{"formula": "Tl3In2I5", "sg": "C2/m, #12", "xc": "PBEsol", "volume [Å^3/atom]": 40}
{"formula": "Cs4RhO4", "sg": "C2/m, #12", "xc": "vdW-DF-cx", "volume [Å^3/atom]": 23}
{"formula": "CaY2Ag6", "sg": "P6/mmm, #191", "xc": "r2SCAN", "volume [Å^3/atom]": 22}
{"formula": "CaLaAgSe3", "sg": "P21/m, #11", "xc": "MACE-MPA-0 (machine-learned potential)", "volume [Å^3/atom]": 27}
{"formula": "Rb2LiCoCl6", "sg": "P-3m1, #164", "xc": "r2SCAN", "volume [Å^3/atom]": 25}
{"formula": "Rb2Na3Br5", "sg": "C2/m", "xc": "HSE06", "volume [Å^3/atom]": 33}
{"formula": "LiC2HO2", "sg": "P-1, #2", "xc": "N12", "volume [Å^3/atom]": 10, "experiment": "volume 9.79 Å³/atom (120 K, diffraction)"}
{"formula": "Ag8Ga2Sb", "sg": "C2/m, #12", "xc": "r2SCAN", "volume [Å^3/atom]": 18}